First-principles data

Formula & Symmetry & Case & Theory & Result & expt. \\
\hline
Ni$_3$Sn$_4$ & C2/m & (001)-plane biaxial strain: +0.5% & GGA-PBE & a 12.37 Å; lattice parameter b 4.122 Å; c lattice constant 5.249 Å; density 8.368 g/cm3; average nearest-neighbor distance 2.614 Å; distance from tin to the closest atom in its first coordination shell 2.562 Å & Ni3Sn4 (C2/m): a = 12.214, b = 4.06, c = 5.219 Å (diffraction, on the paper's own axes); unstrained Ni3Sn4 (C2/m): density = 8.65 g/cm³ (298 K) \\
Ti$_3$ScN & Pm-3m & under 1.5 GPa & RPBE & electronic density of states near the Fermi level (within about 0.2 eV) 1.112 states/eV per atom & - \\